| compound | space group | case | functional | remark | result | experiment |
|---|---|---|---|---|---|---|
| NaIn₄I₅ | R3̄m | - | r2SCAN | - | ΘD (elastic) 113.3 K | - |
| NiAs-type niobium monosulfide | P6₃/mmc | - | PET-OMAD-S (machine-learned potential) | - | bulk modulus B0 178 GPa | - |
| LuAgO₂ | P6₃/mmc | +3.38% shear deformation between [0001] and [11̄00] | PET-OMat-S (machine-learned potential) | - | strain energy Es 0.660 meV per atom; stress in shear 0.379 GPa | - |
| CO₂ (carbon dioxide) | P4₂/mnm | - | SCAN+rVV10 | - | volume 12.9 Å3/atom | CO2 (Pa-3): volume = 14.82 Å³/atom (150 K, diffraction) |
| NaAu₅Zn | I4̄m2 | with the lattice vectors of SrAu₅Zn | PBEsol | - | optical reflectivity at a wavelength of 589 nm 71.66 %; real part of the complex refractive index at 589 nm 1.794; extinction coefficient κ (λ = 589 nm) 4.185; real part of the complex refractive index at 193 nm 0.943; extinction coefficient κ (λ = 193 nm) 1.402 | - |
| MgLa₂Cu₃Al₄ | P4̄m2 | - | r2SCAN+SOC | - | volume 19.9 Å3/atom | - |
| MnRe₂O₈ (manganese(II) perrhenate) | P3̄m1 | +0.5% equibiaxial strain in (0001) | rVV10 | not the ground state | magnetic moment 0.45 Bohr magnetons per atom | - |
| MnAg₅ | Cmmm | - | MACE-MPA-0 (machine-learned potential) | - | lowest Γ-point phonon frequency excluding acoustic modes (imaginary reported as negative) 84.99 cm⁻¹ | - |